TaZr2 (Cmmm) was studied in DFT-PBEsol (remark: without LO-TO splitting), where its highest phonon wavenumber at q = 0 (without LO–TO splitting) equals 183 cm^-1.

Within PET-OMat-S (machine-learned potential), the Ir-Pt-Ni compound Ir2PtNi (I-4m2, no. 119) (-0.75% biaxial strain parallel to (001)) (remark: without LO-TO splitting) is found to have a highest phonon wavenumber at q = 0 (without LO–TO splitting) of 221 cm^-1.

Within DFT-r2SCAN, cubic perovskite SrFeO3 (Pm-3m) (+4.5% uniaxial strain along [001]) (remark: without LO-TO splitting) is found to have a highest phonon wavenumber at q = 0 (without LO–TO splitting) of 546 cm^-1. Measurements on unstrained SrFeO3 (cubic perovskite, Pm-3m) find a highest zone-centre phonon of 559 cm⁻¹ (300 K, far-infrared ellipsometry).

Within DFT-PBEsol, the Ba-Al-Zn compound BaAlZn2 (Fm-3m, no. 225) (remark: without LO-TO splitting) is found to have a highest phonon wavenumber at q = 0 (without LO–TO splitting) of 162 cm^-1.